First-principles data

| Formula | Symmetry | Case | Functional | Remark | Result | expt. |
|---|---|---|---|---|---|---|
| V-Mo compound VMo5 | Cmmm | - | HSE06 hybrid DFT | - | elastic Debye temperature 498.9 K | - |
| MgPb2SnTe3S | Pm | - | DFT (PBEsol) | doubtful: the gap is so narrow that the bands may be inverted | hole mass (harmonic mean over directions) 0.096 m_e | - |
| Zr3NbCN3 | P4/mmm | - | HSE06 hybrid DFT | - | lowest optical phonon at the zone centre (negative if imaginary) 184.0 cm⁻¹ | - |
| Ag3Sn5 | Pmmm | - | DFT (PBEsol) | - | energy of formation 0.05 eV/atom | - |
| In2Al4As3P3 | P3m1 | +0.75% (0001) biaxial strain | HSE06 hybrid DFT | - | mean electron mass 0.35 m_e | - |
| Sc5Ag4Al | P4/mmm | - | HSE06 hybrid DFT | - | volume 20.1 Å³/atom | - |
| Fe2YO | Imma | -1.5% uniaxial strain along [010] | r2SCAN meta-GGA | - | theoretical band gap 0.00 eV | - |
| L10 CoPt | P4/mmm | -1.5% (001) biaxial strain | DFT (PBEsol) | - | lattice constant a 2.615 Å; lattice constant c 3.723 Å; density 16.56 g/cm³; mean distance to the nearest neighbour 2.615 Å; shortest distance from Pt to its first shell of neighbours 2.615 Å; longest distance from Pt to its first shell of neighbours 2.624 Å | unstrained CoPt (P4/mmm): a = 2.691, c = 3.684 Å (diffraction); unstrained CoPt (phase not stated): density 15.7 g/cm³ (X-ray density) |
| Cr-W-Co compound Cr2WCo5 | Cmmm | - | r2SCAN meta-GGA | doubtful | volume 11.7 Å³/atom | - |
| Y-Ga compound YGa3 | I4/mmm | - | DFT (PBEsol) | - | theoretical band gap 0.00 eV | - |
| tantalum niobium oxide Ta3NbO5 | Cm | with the lattice vectors of Ta3NbN5 | DFT (PBEsol) | - | theoretical band gap 0.00 eV | - |
| Cd2SiTe4 | I-42m | - | AM05 | - | bulk modulus 23 GPa | - |